compound, symmetry, case, method, calculated bandgap [eV], experimental value
Cd5SeTe4, No. 8, -, PBE+D4, 0.39, "Cd5SeTe4 (alloy, F-43m): band gap = 1.43 eV (photoluminescence)"
Ga3PAs2, No. 186, -, HSE06@PBE, 1.52, -
cubic AlP, -, -, HSE06@PBE, 2.31, band gap = 2.42 eV (cubic)
In6SbAs2P3(10-10) surface, No. 157, 19.5 Å film, r²SCAN+D3(BJ), 0.90, -
4H-GaSe, -, -, r²SCAN+D4, 1.27, "GaSe (P63mc): band gap = 2.3 eV (film, 3 layers, 77 K, scanning tunnelling spectroscopy)"
PdAuSn8, C222, "(010) surface, 11.5 Å film", DFT (r2SCAN), 0.00, -
chalcopyrite ZnGeAs2, I-42d, -, PBE0@PBE, 1.74, "band gap = 1.15 eV (chalcopyrite, at Γ)"
HfCdO3, No. 8, -, DFT-PBEsol, 2.08, -